TiNa2TeO6 in R3; r2SCAN+rVV10; incompressibility: 93 GPa
Nb2O2BrF5 in P1; r2SCAN+rVV10; theoretical density: 4.02 g/cm³; energy above the convex hull of competing phases: 81 meV per atom; cohesive energy per atom: 5.43 eV per atom
AuMnRb2F8 in C2/m; r2SCAN+U+rVV10; ΔEf: -2.44 eV per atom
Hg2S in P3_121; HSE06+D3; atomic volume: 24.4 Å3/atom
BeSiN2 in Pmc21; r2SCANh; ΔEf: -1.42 eV per atom
InHgCuI6 in Cc; r2SCAN+rVV10; ΔEf: -0.39 eV per atom
CaTlIBr2 in Pnma; HSE06; calculated energy gap: 4.39 eV
Sc2CF2 in P-3m1; r2SCAN+rVV10; theoretical density: 3.82 g/cm³; cohesive energy per atom: 6.31 eV per atom
LuFrSiS4 in P2_12_12_1; HSEsol; atomic volume: 26.3 Å3/atom
fcc Rb; r2SCAN; magnetic moment: 0.00 μB/atom
AlFeNiO4 in P4_122; r2SCAN+U; magnetic moment: 1.00 μB/atom [expt.: AlFeNiO4 (spinel, Fd-3m): saturation moment per atom 0.06 μB (quenched, at absolute zero)]
CrYO4 in I4_1/a, double counting: following, kelvin: 600; PBEsol+DMFT at 600 K, paramagnetic; max. long-lived local moment mz (DMFT, PM phase): 1.0 μB; max. local √⟨m_z²⟩ (DMFT): 1.80 μB
W3Ba2Tl2O12 in P1; PBEsol; atomic volume: 20.8 Å3/atom
orthorhombic NaClO4 in Cmcm; HSE06; atomic volume: 13.9 Å3/atom [expt.: volume 13.58 Å³/atom (diffraction)]
ZnPrH in P4/mmm; r2SCAN (remark: 4f moments left out); magnetic moment: 0.00 μB/atom
SnTi3 in Pm-3n; PBE; atomic volume: 18.0 Å3/atom
Rb2O3 in I-43d; PBE; theoretical density: 3.52 g/cm³; energy above the convex hull of competing phases: -6 meV per atom; cohesive energy per atom: 3.09 eV per atom; electronic DOS g(EF): 1.96 per eV per atom [expt.: density 3.53 g/cm³ (D7_3)]
Cs4RbAu5 in P4/m; PBE; calculated smallest direct gap: 1.77 eV
CsPF6 in R-3; HSE06; calculated smallest direct gap: 10.02 eV
Fe4LuGe2 in Pnnm; r2SCAN; site magnetic moment (max.): 2.64 μB; net magnetization: 1.09 T; magnitude of the spin polarisation P at the Fermi energy: 9 %; E(lowest non-FM order) − E(FM): 21 meV per magnetic atom [expt.: ordered moment 0.44 μB (for Fe, by neutron diffraction)]
GaCuBr4 in P-42c; r2SCAN+rVV10; theoretical density: 4.49 g/cm³; energy above the convex hull of competing phases: -27 meV per atom; cohesive energy per atom: 2.94 eV per atom
ZrCd in P4/mmm; r2SCAN; site magnetic moment (max.): 0.56 μB; magnitude of the spin polarisation P at the Fermi energy: 0.0 %
CaBi2Te4 in R-3m; HSE06 with spin-orbit coupling; HSE06 direct–fundamental gap difference including SOC: 0.00 eV; decrease in the HSE06 bandgap on including SOC: 1.10 eV
AlSc in Cmcm; PBE; magnetic moment: 0.10 μB/atom
CrNaSi2O6 in C2/c; r2SCAN; theoretical density: 3.59 g/cm³; energy above the convex hull of competing phases: -32 meV per atom; cohesive energy per atom: 5.87 eV per atom [expt.: density 3.592 g/cm³ (ureyite, C-centered clinopyroxene, from unit cell)]
Hf2CoRhAs2 in R3m; r2SCAN; atomic volume: 17.2 Å3/atom
Li2Mg(CO3)2 in R3; r2SCAN+rVV10; theoretical density: 2.62 g/cm³; energy above the convex hull of competing phases: 54 meV per atom; cohesive energy per atom: 5.51 eV per atom
CuLi3O2 in P4_2/mcm; r2SCAN; calculated energy gap: 2.13 eV
Cd2P2Se6 in R-3; r2SCAN+rVV10; ΔEf: -0.41 eV per atom
Se2S14I2 in P-1; r2SCAN+D4; ΔEf: 0.03 eV per atom
Pb2CsF5 in I-4m2; PBE0; ΔEf: -2.45 eV per atom
BiTlF4 in Pmc2_1; HSE06; calculated smallest direct gap: 4.98 eV